Calculated properties

Experiment gives Cd0.5Zn0.5S0.5Se0.5 (wurtzite, P63mc) a band gap of 2.45 eV (film, 300 K, optical transmission). According to evGW@r2SCAN, ZnCdSSe (Cm, No. 8) (at 1 GPa) has a calculated direct gap Eg,dir of 2.631 eV. Experimentally, InN (P63mc) has a band gap of 0.7 eV (wurtzite, 298 K, approximate). At the mBJ level, wurtzite InN shows a calculated direct gap Eg,dir of 0.824 eV. According to GGA-PBEsol, NaScO2 (I4_1/amd, No. 141) has a calculated direct gap Eg,dir of 3.470 eV. At the HSE level, BeZn4S3Te2 (R3m, No. 160) (+2% biaxial strain in the (10-10) plane, other dimensions held) shows a calculated direct gap Eg,dir of 1.210 eV, an E(ε) − E(0) of 7.932 meV atom⁻¹ and an average of the two in-plane principal stresses (tension taken as positive) of 2.718 GPa.